[GGA-PBEsol] FeNi6V (space group Cmmm): magnetization M = 0.59 μB/atom
[GGA-PBE] HgMgS4Zn2 (space group P3m1), +1.2% biaxial strain in the (0001) plane: lattice constant a = 4.030 Å, c lattice constant = 13.00 Å, density = 4.394 g cm⁻³, nearest-neighbor distance averaged over all atoms = 2.413 Å, smallest first-neighbour distance of mercury = 2.551 Å, longest Hg–neighbour distance in the first coordination sphere = 2.574 Å
[rev-vdW-DF2] Ti2PtSe2Te4 (space group P3m1), -3% uniaxial strain along [11-20]: c lattice constant = 18.30 Å, density = 7.093 g cm⁻³, nearest-neighbor distance averaged over all atoms = 2.650 Å, smallest first-neighbour distance of selenium = 2.564 Å, longest Se–neighbour distance in the first coordination sphere = 2.597 Å, mean strain normal to the load axis = 1.164 %
[GGA-PBEsol] C2O8PbSi (space group P3m1): E_f = -0.77 eV/atom
[MACE-MPA-0 (machine-learned potential)] PbSnTi2O6 (space group P4/mmm): elastic constant C44 = 87.91 GPa, Poisson's ratio νH in the Hill approximation = 0.295, vL (polycrystal) = 6.545 km/s, polycrystalline shear wave velocity = 3.530 km/s, Debye temperature ΘD from the average sound velocity = 506.6 K
[PBE+D3(BJ)] CaI8Pb3, 2D sheet, +3% biaxial strain in its plane: valence band maximum below the vacuum level = 6.58 eV
[MACE-MPA-0+D3(BJ) (machine-learned potential)] beta-indium monoselenide (space group P6_3/mmc), +1.6% biaxial strain in the (0001) plane, other dimensions held (remark: without LO-TO splitting): highest-frequency Γ mode without LO–TO splitting = 214 1/cm; vs measured: unstrained InSe (P63/mmc): highest zone-centre phonon = 227 cm⁻¹ (micro-Raman at room temperature)
[GGA-PBE] GeO7SnY2 (space group Cm), -2.25% biaxial strain in the (010) plane, other dimensions held: energy difference ΔE with respect to the unstrained lattice = 12.06 meV per atom, average in-plane stress (tensile positive) = -5.667 GPa
[MACE-MPA-0 (machine-learned potential)] CEuSeZn2 (space group P3m1): Hill-averaged shear modulus GH = 35.52 GPa, polycrystalline Young's modulus (Hill) = 92.23 GPa, elastic constant C11 = 119.9 GPa, elastic constant C12 = 49.00 GPa, elastic constant C13 = 55.87 GPa, elastic constant C33 = 125.4 GPa
[GGA-PBE] Pb3SeTe3Zn (space group R3m): me* = 0.53 m₀
[CHGNet 0.3.0 (machine-learned potential)] half-Heusler CoMnSb (space group F-43m): incompressibility = 104 GPa
[GGA-PBE] Mn4TaTi (space group C2/m): lattice constant a = 8.235 Å, b lattice parameter = 4.784 Å, c lattice constant = 7.864 Å, β (conventional cell) = 90.00 deg